Computed values

GGA-PBE gives MoRh<sub>3</sub>Zr<sub>2</sub> (space group R-3m, no. 166) (ε<sub>biax</sub> = +1.5% in the (0001) plane) an electronic density of states near the Fermi level (within about 0.2 eV) of 0.958 states/eV per atom, an energy relative to the unstrained structure of 7.650 meV/atom and an average in-plane stress (tensile positive) of 4.667 GPa.
GGA-PBE gives Mo3NTl (space group Pm-3m, no. 221) (same cell size and shape as Ti3TlN) an electronic density of states near the Fermi level (within about 0.2 eV) of 0.631 states/eV per atom, a G<sub>VRH</sub> of 114.6 GPa, a Young's modulus (Voigt–Reuss–Hill average) of 292.8 GPa, a second-order elastic constant C<sub>11</sub> of 425.8 GPa, a second-order elastic constant C<sub>12</sub> of 116.2 GPa and a second-order elastic constant C<sub>44</sub> of 93.56 GPa.
GGA-PBEsol gives a two-dimensional structure of NbS<sub>4</sub>W (in-plane ε<sub>xx</sub> = ε<sub>yy</sub> = +0.8%) an electronic density of states near the Fermi level (within about 0.2 eV) of 0.418 states/eV per atom, an energy relative to the unstrained structure of 1.983 meV/atom and a mean in-plane 2D stress (positive = tensile) of 1.335 N/m.
DFT-LDA predicts that GeMoSi (space group I4mm, no. 107) (ε<sub>biax</sub> = -2% in the (001) plane) has an electronic density of states near the Fermi level (within about 0.2 eV) of 0.162 states/eV per atom and an average Fermi velocity of 4.591 10⁵ m/s.
revTPSS gives Cu<sub>2</sub>Sb<sub>2</sub>Sr (space group P4/nmm, no. 129) (ε<sub>biax</sub> = -0.5% in the (001) plane) an electronic density of states near the Fermi level (within about 0.2 eV) of 0.296 states/eV per atom.
GGA-PBE predicts that CHf<sub>4</sub>N<sub>3</sub> (space group Cmmm, no. 65) has an electronic density of states near the Fermi level (within about 0.2 eV) of 0.274 states/eV per atom.
GGA-PBEsol predicts that Fe<sub>2</sub>NiRu (space group P4/mmm, no. 123) (using the RuFe<sub>2</sub>Pt cell parameters) has an electronic density of states near the Fermi level (within about 0.2 eV) of 1.762 states/eV per atom, an average Fermi velocity of 1.727 10⁵ m/s, a spin polarization P close to the Fermi level of -20.66 % and a largest local magnetic moment (spin contribution) of 2.790 μB.
rSCAN gives BaCaGa<sub>4</sub> (space group Pmmm, no. 47) an electronic density of states near the Fermi level (within about 0.2 eV) of 0.430 states/eV per atom.
LAK predicts that Mg<sub>2</sub>Pb (space group P-3m1, no. 164) has an electronic density of states near the Fermi level (within about 0.2 eV) of 0.338 states/eV per atom.
GGA-PBE predicts that Cd<sub>3</sub>Se<sub>2</sub>Te (space group P-3m1, no. 164) has an electronic density of states near the Fermi level (within about 0.2 eV) of 0.222 states/eV per atom.
DFT-LDA predicts that AlTa (space group Pm-3m, no. 221) has an electronic density of states near the Fermi level (within about 0.2 eV) of 0.949 states/eV per atom, an average Fermi velocity of 4.424 10⁵ m/s and a ΔE relative to the CuPt-type structure of 149.6 meV/atom.
WC predicts that MoReS<sub>4</sub> (space group R3m, no. 160) (remark: doubtful: the average over energy may be far from the value at the Fermi level itself, and can even change the other way) has an electronic density of states near the Fermi level (within about 0.2 eV) of 0.668 states/eV per atom.
GGA-PBE gives BiCrO<sub>3</sub> (space group P4mm, no. 99) (remark: not the ground state; doubtful) an electronic density of states near the Fermi level (within about 0.2 eV) of 0.069 states/eV per atom, a spin polarization P close to the Fermi level of 80.53 % and a largest local magnetic moment (spin contribution) of 2.274 μB. Experiment gives BiCrO3 (monoclinic distorted perovskite, C2/c) an ordered moment of 2.55 μB (powder, for Cr, neutron diffraction).
MS2 predicts that C<sub>2</sub>NbTa (space group R-3m, no. 166) (ε<sub>biax</sub> = +3.6% in the (0001) plane) has an electronic density of states near the Fermi level (within about 0.2 eV) of 0.362 states/eV per atom and an average Fermi velocity of 7.246 10⁵ m/s.
GGA-PBE predicts that BaHfGe2Cl (space group Cc) (+2.4% uniaxial strain along [100]) has an electronic density of states near the Fermi level (within about 0.2 eV) of 0.349 states/eV per atom, an energy relative to the unstrained structure of 2.058 meV/atom and a σ<sub>uniaxial</sub> (tensile > 0) of 1.048 GPa.
GGA-PBE predicts that Ni<sub>6</sub>SbTe<sub>2</sub> (space group I4mm, no. 107) (+2.25% shear deformation between [001] and [100]) has an electronic density of states near the Fermi level (within about 0.2 eV) of 0.712 states/eV per atom.